First-principles data

| Crystal | Space group | System | Method | Remark | Result | experiment |
|---|---|---|---|---|---|---|
| sulvanite Cu3VS4 | P-43m | - | r²SCAN+rVV10 | - | calculated smallest direct band-gap energy E<sub>g</sub>,dir 1.55 eV | - |
| wurtz-stannite Cu<sub>2</sub>CdSiS<sub>4</sub> | - | based on the r2SCAN crystal structure | r²SCAN0 | - | calculated electronic band gap 3.3 eV | band gap 2.45 eV (orthorhombic) |
| rhombohedral perovskite praseodymium aluminate | - | - | BEEF-vdW | 4f levels left out | calculated electronic band gap 4.2 eV | - |
| CeSi | Pnma | - | SCAN | - | magnetic moment 0.8 μB per atom | saturation moment per atom 0.875 μB (orthorhombic FeB-type, single crystal) |